r²SCAN+D3(BJ) gives molybdenum tin silicide (MoSnSi) [P3212, #153] ((0001) plane strained biaxially by -2%) a V/N of 15.7 Å3/atom. r²SCAN+D3(BJ) predicts that AsBiSe2Te [R3m, #160] has a V/N of 27.5 Å3/atom. PBEsol predicts that the Y-Zn compound Y2Zn17 [R-3m, #166] (-1.2% uniaxial strain parallel to [0001]) has a V/N of 15.1 Å3/atom. In the lab, unstrained Y2Zn17 (R-3m) shows a volume of 16.07 Å³/atom (diffraction). PBE predicts that the Ga-Al compound GaAl [P-3m1, #164] ((0001) plane strained biaxially by +3.6%) has a V/N of 18.1 Å3/atom. PBE+U gives rubidium nickel iron oxide (Rb4NiFe2O6) [C2/m, #12] a V/N of 19.3 Å3/atom. PBE gives full-Heusler GeMnNi2 a V/N of 12.2 Å3/atom. r²SCAN+rVV10 predicts that Al2AsB2N3 [P-6m2, #187] has a V/N of 15.9 Å3/atom. WC predicts that hafnium nickel silicide (HfNiSi2) [Pmn21, #31] ((001) plane strained biaxially by +1.5%) has a V/N of 14.1 Å3/atom. PBEsol gives γ-Nb4N3 [I4/mmm] (+1% biaxial strain in the (001) plane) a V/N of 11.8 Å3/atom. PBEsol gives AsK3Li3P [R3m, #160] ((0001) plane strained biaxially by -0.8%) a V/N of 26.5 Å3/atom. LDA gives Co2FN [R3m, #160] a V/N of 10.2 Å3/atom. PBE gives C2SiTi [P63mc, #186] a V/N of 11.8 Å3/atom. PET-OMAD-S (machine-learned potential) predicts that TaW3GeSi7 [Cm] has a V/N of 13.8 Å3/atom. PET-OMAD-S (machine-learned potential) gives titanium vanadium carbide (TiVC2) [P4/mmm, #123] a V/N of 9.3 Å3/atom. PBE gives simple cubic Sb a V/N of 30.6 Å3/atom. When Sb (Pm-3m) is measured, the volume is 31.55 Å³/atom (diffraction). rev-vdW-DF2 gives ZrO2 [P42/nmc] (-0.5% biaxial strain in the (001) plane) (remark: doubtful: the cell isn't fully relaxed) a V/N of 11.4 Å3/atom. In experiments on unstrained ZrO2 (P42/nmc), the volume is 11.16 Å³/atom (diffraction). r2SCAN predicts that Pb4SSeTe2 [Pmm2, #25] ((010) plane strained biaxially by -1.6%) has a V/N of 30.5 Å3/atom. PBE gives zirconium vanadium ruthenium silicide (Zr2VRu3Si3) [Amm2, #38] a V/N of 15.3 Å3/atom. MACE-MPA-0+D3(BJ) (machine-learned potential) gives zinc chloride (ZnCl2) [R-3m, #166] a V/N of 21.3 Å3/atom. In experiments on ZnCl2 (P21/c), the volume is 25.33 Å³/atom (diffraction). PET-OMat-S (machine-learned potential) predicts that niobium tungsten titanium oxide (NbWTi2O8) [Pm, #6] ((001) plane strained biaxially by -1.5%) has a V/N of 11.4 Å3/atom. r2SCAN predicts that AgAl [R-3m] (+2.4% uniaxial strain along [0001]) has a V/N of 16.7 Å3/atom. PBEsol predicts that yttrium aluminum nitride (YAl2N3) [Cmc21, #36] (-2% uniaxial strain parallel to [010]) has a V/N of 12.3 Å3/atom. PET-OMat-S (machine-learned potential) gives titanium tungsten oxide (TiWO5) [Pm, #6] a V/N of 13.4 Å3/atom. PBE predicts that Ge3Si7W5 [Fmm2, #42] has a V/N of 14.2 Å3/atom. PET-MAD-S 1.6 (machine-learned potential) gives AlAs2Bi2Ga3 [Pm, #6] ((001) plane strained biaxially by -1%) a V/N of 26.8 Å3/atom. PBE predicts that hafnium sulfide (HfS) [Fm-3m, #225] has a V/N of 17.2 Å3/atom. PBEsol predicts that L10 FeNi ((001) plane strained biaxially by -1.5%) has a V/N of 10.7 Å3/atom. Experimentally, unstrained FeNi (P4/mmm) has a volume of 11.49 Å³/atom (diffraction). PBEsol gives Ti2PbC [P63/mmc] (-1.5% biaxial strain in the (0001) plane) a V/N of 14.9 Å3/atom. PBE gives LuYCo4 [F-43m] (-2% uniaxial strain along [110]) a V/N of 14.9 Å3/atom. PBE gives cubic ITl a V/N of 39.1 Å3/atom. Experiment gives it a volume of 36.99 Å³/atom (diffraction). PBE predicts that AsIn2N [P3m1, #156] has a V/N of 22.2 Å3/atom. PET-MAD-S 1.6 (machine-learned potential) predicts that CHfN2Ti2 [I4mm, #107] ((001) plane strained biaxially by +1.2%) has a V/N of 10.8 Å3/atom.